Calculated properties

Na4CoO3 (space group Cc)
functional: r2SCAN+U
cell volume per atom: 14.5 A^3/atom
measured: volume 14.67 Å³/atom (diffraction)

Ce2SeCl2 (space group R-3m)
functional: r2SCAN+rVV10
cell volume per atom: 28.3 A^3/atom

Ba3Ag2Au3 intermetallic (space group Cmcm, No. 63)
functional: r2SCAN
cell volume per atom: 30.2 A^3/atom

MgRuZn4 intermetallic (space group Immm, No. 71)
functional: r2SCAN
cell volume per atom: 14.2 A^3/atom

Nb3SeBr4Cl3 (space group P3m1, No. 156)
functional: r2SCAN+rVV10
cell volume per atom: 24.6 A^3/atom

Ba2Mg3Cd (space group P63/mmc)
functional: r2SCAN
cell volume per atom: 32.3 A^3/atom

TiRuZn (space group I4mm)
functional: r2SCAN
cell volume per atom: 14.3 A^3/atom

La14MgSn intermetallic (space group P4/mmm, No. 123)
functional: r2SCAN
cell volume per atom: 35.4 A^3/atom

NbICl3 (space group Immm, No. 71)
functional: r2SCAN+rVV10
cell volume per atom: 28.3 A^3/atom

Mg7(HAsO4)4(AsO4)2 (space group P-1)
functional: r2SCAN
cell volume per atom: 11.2 A^3/atom
measured: volume 11.18 Å³/atom (293 K, diffraction)

Fe19GaN5 (iron gallium nitride) (space group P4/m, No. 83)
functional: r2SCAN
cell volume per atom: 10.9 A^3/atom

NaZnF4 (sodium zinc fluoride) (space group P2_1/c, No. 14)
functional: r2SCAN
cell volume per atom: 12.6 A^3/atom

Sr6Pt2In intermetallic (space group Immm, No. 71)
functional: r2SCAN
cell volume per atom: 34.6 A^3/atom

MoMn2 (space group Fd-3m)
functional: r2SCAN
cell volume per atom: 13.7 A^3/atom

Li3PSe4 (space group P-43m, No. 215)
functional: r2SCAN+rVV10
cell volume per atom: 29.7 A^3/atom

ZrNiIn (space group Pmma)
functional: r2SCAN
cell volume per atom: 17.8 A^3/atom

Hf2Ir6B (hafnium iridium boride) (space group Fm-3m, No. 225)
functional: r2SCAN
cell volume per atom: 14.5 A^3/atom

Rb2Li3Cl5 (rubidium lithium chloride) (space group Immm, No. 71)
functional: r2SCAN
cell volume per atom: 24.8 A^3/atom

K6CaCl8 (space group Fm-3m)
functional: r2SCAN+rVV10
cell volume per atom: 31.8 A^3/atom

Mg5PtAu4 intermetallic (space group P4/mmm, No. 123)
functional: r2SCAN
cell volume per atom: 17.1 A^3/atom

LaYIn intermetallic (space group P6_3/mmc, No. 194)
functional: r2SCAN
cell volume per atom: 30.7 A^3/atom

ScHfCo2 intermetallic (space group Fm-3m, No. 225)
functional: r2SCAN
cell volume per atom: 15.6 A^3/atom

Zr3Ag intermetallic (space group Pm-3n, No. 223)
functional: r2SCAN
cell volume per atom: 21.3 A^3/atom
measured: Zr3Ag (P4/mmm): volume 20.78 Å³/atom (diffraction)

RbLaCu2As2 (rubidium lanthanum copper arsenide) (space group P-3m1, No. 164)
functional: r2SCAN
cell volume per atom: 24.2 A^3/atom